Calculated properties

Within PET-MAD-S 1.6 (machine-learned potential), Tl₂SnPbSe₃ (Cm, #8) (constrained to the Tl₂SnPbS₃ lattice) (remark: without LO-TO splitting) is found to have a highest zone-center phonon frequency of 172 cm-1.

Within DFT (PBEsol), Mo₄GeSn₃ (P-43m, #215) (remark: without LO-TO splitting) is found to have a highest zone-center phonon frequency of 252 cm-1.

Within DFT (PBEsol), SrMgSb (I4/mmm) (remark: without LO-TO splitting) is found to have a highest zone-center phonon frequency of 227 cm-1.

Within optB88-vdW, LaZnAs (P6₃/mmc, #194) (remark: doubtful: the pseudopotential, basis or grid may have caused an error; without LO-TO splitting) is found to have a highest zone-center phonon frequency of 247 cm-1.

Within DFT-LDA, SnBi₄Se₇ (P-3m1, #164) (remark: without LO-TO splitting) is found to have a highest zone-center phonon frequency of 180 cm-1.

Within DFT (PBEsol), MgV2S6 (C2/m) (+3% biaxial strain in the (001) plane) (remark: without LO-TO splitting) is found to have a highest zone-center phonon frequency of 529 cm-1.

Within DFT (PBEsol), InGa₂BAs₄ (R3m, #160) (remark: without LO-TO splitting) is found to have a highest zone-center phonon frequency of 613 cm-1.

Within DFT (PBEsol), zinc-blende HgTe (at a pressure of 8 GPa) (remark: without LO-TO splitting) is found to have a highest zone-center phonon frequency of 145 cm-1. When HgTe (zinc blende, F-43m) is measured, the highest zone-centre phonon is 116 cm⁻¹ (film, 1.5 K, resonant Raman scattering).

Within DFT (PBEsol), Hf₂InN (P6₃/mmc, #194) (remark: without LO-TO splitting) is found to have a highest zone-center phonon frequency of 542 cm-1.

Co₂ZrGe₂ (I4/mmm, #139) (+0.8% (110) biaxial strain) was studied in hybrid DFT (HSE06) (remark: without LO-TO splitting), where its highest zone-center phonon frequency equals 344 cm-1.

Within PET-OMat-S+D3(BJ) (machine-learned potential), GaPSe4 (P-42c) (at 0.5 GPa) (remark: without LO-TO splitting) is found to have a highest zone-center phonon frequency of 424 cm-1.

Within DFT (PBEsol), Ga₂BN₂P (Imm2, #44) (uniaxial strain ∥ [001]: +1%) (remark: without LO-TO splitting) is found to have a highest zone-center phonon frequency of 817 cm-1.

Within DFT (r2SCAN), ZnAl2SnSb4 (I-42m) (remark: without LO-TO splitting) is found to have a highest zone-center phonon frequency of 319 cm-1.

Within PET-OMAD-S (machine-learned potential), α-AgGaO2 (R-3m) (+2% uniaxial strain along [11-20], other dimensions held) (remark: without LO-TO splitting) is found to have a highest zone-center phonon frequency of 627 cm-1. Measurements on unstrained AgGaO2 (3-layer polytype, R-3m) find a highest zone-centre phonon of 674 cm⁻¹ (powder, Raman).

Within DFT (PBEsol), In2Al2SbAs3 (P-4m2) (+1.5% uniaxial strain along [001], other dimensions held) (remark: without LO-TO splitting) is found to have a highest zone-center phonon frequency of 343 cm-1.

Within PET-OMat-S (machine-learned potential), Mg₄SSeTe₂ (R3m, #160) (remark: without LO-TO splitting) is found to have a highest zone-center phonon frequency of 350 cm-1.